## Ti2Se3 (R-3)
DFT-r2SCAN results
net magnetic moment: 0.2 μB/atom

## YPuBr6 (C2)
r2SCAN+rVV10 results
net magnetic moment: 0.0 μB/atom

## Ba2NiPd (R3m)
r2SCAN+rVV10 results
net magnetic moment: 0.0 μB/atom

## NaUO2F2 (P21/c)
r2SCAN+U results
net magnetic moment: 0.0 μB/atom

## LiCu2O2 (Pnma)
DFT-r2SCAN results
net magnetic moment: 0.0 μB/atom

## LiCu2F4 (P21/m)
DFT-r2SCAN results
net magnetic moment: 0.0 μB/atom

## Ag6CuF12 (R-3)
DFT-r2SCAN results
net magnetic moment: 0.1 μB/atom

## cupric sulfate (CuSO4) (Pnma)
DFT-r2SCAN results
net magnetic moment: 0.0 μB/atom

## PuCCl (C2/m)
r2SCAN+rVV10 results
net magnetic moment: 0.0 μB/atom

## NiCo2MnTe6 (R3)
DFT-r2SCAN results
net magnetic moment: 0.5 μB/atom

## Cs2NiO2 (I4/mmm)
r2SCAN+U+rVV10 results
net magnetic moment: 0.0 μB/atom

## CoPt3 (Pmmm)
DFT-r2SCAN results
net magnetic moment: 0.8 μB/atom
experiment: Co0.25Pt0.75 (Pm-3m): saturation moment per atom 0.7 μB

## Ba2IrO6 (Fm-3m)
DFT-r2SCAN results
net magnetic moment: 0.1 μB/atom

## La10Al5Br4 (I4/mcm)
r2SCAN+rVV10 results
net magnetic moment: 0.0 μB/atom

## Sr2MnMoO6 (P1)
r2SCAN+U results
net magnetic moment: 0.0 μB/atom

## V4(P4O13)(PO4)(P2O7) (P-1)
r2SCAN+U results
net magnetic moment: 0.2 μB/atom